DFT results

| crystal | symmetry | case | theory | result | experiment |
|---|---|---|---|---|---|
| B2 ruthenium monoaluminide | - | - | PET-OMAD-S (machine-learned potential) | polycrystalline shear modulus in the Voigt-Reuss-Hill approximation 98.94 GPa; polycrystalline Young's modulus (Hill) 255.6 GPa; elastic stiffness constant C<sub>11</sub> 299.8 GPa; elastic stiffness constant C<sub>12</sub> 157.2 GPa; elastic stiffness constant C<sub>44</sub> 123.2 GPa; highest Γ-point phonon frequency of the simulation cell 354.7 cm⁻¹ | shear modulus = 106 GPa (polycrystal, experimental column of Table 8), Young's modulus = 271 GPa (polycrystal, experimental column of Table 8) |
| monoclinic Na<sub>3</sub>Ag<sub>2</sub>AuF<sub>6</sub> | C2/m | (001) plane strained biaxially by -1.6% | r²SCANh | calculated band-gap energy 3.13 eV | - |
| monoclinic Y<sub>3</sub>LuCo<sub>4</sub> | Cm | at 5 gigapascals | r²SCAN-L | density of states within about 0.2 eV of the Fermi energy 0.909 states/eV per atom | - |
| cubic chromium monogermanide (CrGe) | P2<sub>1</sub>3 | (001) plane strained biaxially by +1.5% | GGA-PBEsol | wavenumber of the lowest-lying optical phonon at the Brillouin zone centre (negative if imaginary) 128.6 cm⁻¹ | - |